First-principles data

DFT (r2SCAN) gives Na3LiMg4Al2(PO4)6 (Cc) a formation energy per atom of -2.72 eV per atom. In the lab, TiO2 (phase not stated) shows a cohesive energy of 435 kcal/mol. In the lab, TiO2 (rutile, P42/mnm) shows a density of 4.2 g/cm³. DFT (r2SCAN) gives TiO$_{2}$ (C2/m) a ρ$_{calc}$ of 3.22 g/cm3, a decomposition energy ΔE$_{d}$ (compound minus competing phases) of 40 meV/atom and a cohesion energy of 6.74 eV per atom. DFT (r2SCAN) predicts that Ba$_{2}$Sc$_{2}$O$_{5}$ (Pbam) has a calculated energy gap of 3.14 eV. DFT (r2SCAN) gives K$_{2}$AgAuTe$_{2}$ (C2/m) a ρ$_{calc}$ of 4.66 g/cm3, a decomposition energy ΔE$_{d}$ (compound minus competing phases) of 82 meV/atom and a cohesion energy of 2.78 eV per atom. hybrid DFT (HSE06) predicts that Be$_{2}$BPN$_{4}$ (Pc) has a formation energy per atom of -1.13 eV per atom. DFT (r2SCAN) gives LiLaGaNbN$_{4}$ (P3$_{1}$) a V/N of 13.8 A^3/atom. In experiments on AlAs (F-43m), the volume is 22.67 Å³/atom (diffraction). HSEsol predicts that wurtzite AlAs (P63mc) has a V/N of 22.6 A^3/atom. Meep, on r2SCAN gives TiWIr$_{2}$Pt$_{2}$Zn$_{2}$ (P$\bar{4}$m2) a dense L/S contrast of the mask of 93.8 % and a mask's best-focus shift between two pitches of 9.1 nm.